Task: estimate the G0W0 from r2SCAN result for O5Sr2W in Pnma (atoms: as cut).
Answer: calculated Eg (G0W0) 4.92 eV
Experiment gives O5Sr2W (Pna21) a band gap of 4.0 eV (powder, UV-vis diffuse reflectance).

Q: What does DFT-r2SCAN give for GeNTh in P21/m?
A: The ΔEf is -1.3 eV per atom.

Task: estimate the DFT-r2SCAN result for LaO2Y in R-3m.
Answer: rigidity modulus 43 GPa and E 112 GPa

Task: estimate the DFT-r2SCAN result for B2 IrTm (remark: 4f moments left out; the magnetic order is undecided).
Answer: net spin moment 0.0 μ_B/atom

Q: What does r2SCAN+U give for inverse spinel nickel ferrite in Imma?
A: The max. atomic moment is 3.96 μB and the μ_0M_s is 0.32 T.
When NiFe2O4 (Fd-3m) is measured, the ordered moment is 4.73 μB (for Fe, octahedral site, neutron diffraction). When NiFe2O4 (spinel, Fd-3m) is measured, the saturation magnetisation is 0.339 T (290 K).

Q: What does DFT-r2SCAN give for scandium monobromide in R-3m (remark: the magnetic order is undecided)?
A: The net spin moment is 0.4 μ_B/atom.

Task: estimate the DFT-r2SCAN result for Y6Cu2Ag in Immm.
Answer: rigidity modulus 20 GPa and E 53 GPa

Q: What does r2SCAN+rVV10 give for thallium calcium bromide in Pnma?
A: The density ρ is 4.93 g cm⁻³, the signed distance to the hull of all other phases (positive above) is 14 meV per atom and the cohesive energy is 3.56 eV per atom.

Q: What does the study of a defect (r2SCAN, against HSE06's band edges, with one trapped carrier's self-interaction removed) give for Zn on In's site in stannite CuZn2InS4 in I-42m?
A: The defect formation enthalpy at mid-gap EF under the growth conditions most favourable to the defect is 0.15 eV.

Q: What does HSE06+D3 give for Sb10Se3 in R-3m?
A: The density ρ is 6.79 g cm⁻³ and the signed distance to the hull of all other phases (positive above) is 21 meV per atom.

Q: What does BEEF-vdW, on RPBE's structures give for the (100) surface of Mg4Rh3Zn in I4/mmm (slab: large)?
A: The BEEF-vdW chlorine adsorption energy E_ads is -1.64 eV, the BEEF-vdW adsorption energy of OH is -1.12 eV and the BEEF-vdW adsorption energy difference E_ads(Cl) − E_ads(OH) is -0.52 eV.

Q: What does DFT-r2SCAN give for HfAs in Fm-3m?
A: The ΔEf is -1.1 eV per atom.